Computed values

formula & symmetry & case & method & remark & result & observed \\
\hline
cubic BaSnO$_3$ & - & - & rigid-ion Morse (force field) & - & G$_{Hill}$ 92.22 GPa; VRH-averaged elastic modulus E 230.7 GPa; elastic constant C$_{11}$ 267.2 GPa; elastic constant C$_{12}$ 97.51 GPa; elastic constant C$_{44}$ 97.49 GPa & shear modulus 99.9 GPa (cubic, ceramic), Young's modulus 244 GPa (powder, ultrasonic pulse-echo) \\
ReSeTe & P$\bar{6}$m2, no. 187 & - & DFT (PBEsol) & - & density of states N(E) averaged over approximately E$_F$ ± 0.2 eV 0.909 states/eV per atom; spin polarisation near the Fermi level 11.13 %; largest atomic spin magnetic moment 0.342 Bohr magnetons & - \\
Sr$_2$MnTeO$_6$ & I4/m, no. 87 & - & DFT (r2SCAN) & not the ground state; doubtful: it includes the strain energy of another functional's geometry & ΔE$_f$ -2.32 eV/atom & - \\
cubic BaTiO$_3$ & Pm$\bar{3}$m, no. 221 & -1% equibiaxial strain in (001) & rigid-ion Morse (force field) & - & lowest zone-center optical phonon frequency (negative if imaginary) 193.6 cm-1 & - \\
CdZnSeTe & R3m, no. 160 & +1.6% equibiaxial strain in (0001) & Stillinger-Weber (force field) & without LO-TO splitting & maximum zone-center phonon frequency (no LO-TO splitting) 293 cm-1 & - \\
Fe$_2$ZrWO$_8$ & Amm2, no. 38 & - & DFT (PBE) & not the ground state & net spin moment 0.83 μB/atom & - \\
tetragonal PbTiO3 & P4mm & - & SCAN & doubtful: it includes the strain energy of another functional's geometry & relative energy E$_{rel}$ (reference: Pm$\bar{3}$m structure) -26.79 meV per atom & - \\
Sr2RuSnO6 & C2/m & -1% uniaxial strain along [100] & DFT (PBEsol) & - & first-shell Sn bond distance (max.) 2.067 angstrom; ⟨ε$_⊥$⟩ 0.328 % & - \\
TiSiO$_4$ & F$\bar{4}$3m, no. 216 & - & DFT (PBE) & doubtful & average electron effective mass 3.86 m₀ & - \\
fcc Rh & - & - & SevenNet-0 (machine-learned potential) & - & volume 14.3 Å3/atom & volume 13.75 Å³/atom (diffraction) \\
BaRbFe4As4 & Cmmm & spins ferromagnetic & DFT (PBE) & - & DOS at E$_F$ 0.890 states/eV per atom; spin polarisation near the Fermi level -64.24 %; largest atomic spin magnetic moment 0.558 Bohr magnetons & - \\
FeCu & R-3m & - & WC & - & density of states N(E) averaged over approximately E$_F$ ± 0.2 eV 0.831 states/eV per atom; avg. Fermi velocity v$_F$ 3.877 10⁵ m/s; spin polarisation near the Fermi level -48.14 %; largest atomic spin magnetic moment 2.435 Bohr magnetons & Fe0.5Cu0.5 (alloy, Fm-3m): ordered moment 2.35 μB (for Fe, low-temperature saturation magnetization) \\
ScInAlN$_3$ & P3m1, no. 156 & +0.5% equibiaxial strain in (0001) & MS2 & - & computed VBM–CBM gap 2.06 eV & - \\
GaAl$_5$N$_6$ & P31m, no. 157 & -2% equibiaxial strain in (11$\bar{2}$0) & HSE06@PBE & - & computed direct gap E$_g$,dir 5.121 eV & - \\
HfZrN2 & P-6m2 & - & PET-OMAD-S (machine-learned potential) & - & volume 11.5 Å3/atom & - \\
Au$_2$PdIn$_3$Sn$_6$ & Cm, no. 8 & +1.5% equibiaxial strain in (100) & DFT (PBEsol) & - & a 23.14 angstrom; unit-cell parameter b 4.411 angstrom; c-axis lattice parameter 5.892 angstrom; density ρ 8.597 g/cm3; ⟨d$_{NN}$⟩ 2.813 angstrom; d$_{min}$(Au–first shell) 2.809 angstrom & - \\
HfSiO$_4$ & C2, no. 5 & with the lattice vectors of GeSiO$_4$ & PBE0 & - & computed VBM–CBM gap 6.99 eV & unstrained HfSiO4 (amorphous): band gap 6.0 eV \\
ordered Ge$_{0.25}$Si$_{0.75}$O$_2$ & C2/m, no. 12 & +2% equibiaxial strain in (010) & DFT (r2SCAN) & doubtful & energy relative to the unstrained structure 9.190 meV per atom & - \\
vacancy-ordered double perovskite Rb$_2$TeCl$_6$ & - & - & RPBE & - & computed direct gap E$_g$,dir 2.973 eV & - \\
NaLaTi$_2$O$_6$ & I$\bar{4}$2m, no. 121 & +2.4% biaxial strain in (001), no Poisson relaxation & DFT (PBEsol) & - & energy relative to the unstrained structure 15.17 meV per atom; average in-plane stress (σ$_{xx}$ + σ$_{yy}$)/2 (tensile > 0) 8.800 GPa & - \\
Nb$_4$CN$_3$ & Pm$\bar{3}$m, no. 221 & - & DFT (r2SCAN) & - & volume 10.9 Å3/atom & - \\
MoSbI & P$\bar{6}$m2, no. 187 & - & DFT-LDA & - & density of states N(E) averaged over approximately E$_F$ ± 0.2 eV 1.077 states/eV per atom & - \\
Tl$_2$Ga$_2$SeTe$_3$ & Pma2, no. 28 & - & revPBE & - & computed VBM–CBM gap 0.56 eV & - \\
GeS & R3m, no. 160 & -1.5% equibiaxial strain in (0001) & MACE-MPA-0 (machine-learned potential) & doubtful: it relaxed to a cell whose proportions differ from the given one's by over 8% & energy relative to the unstrained structure 1.690 meV per atom; average in-plane stress (σ$_{xx}$ + σ$_{yy}$)/2 (tensile > 0) -0.859 GPa & - \\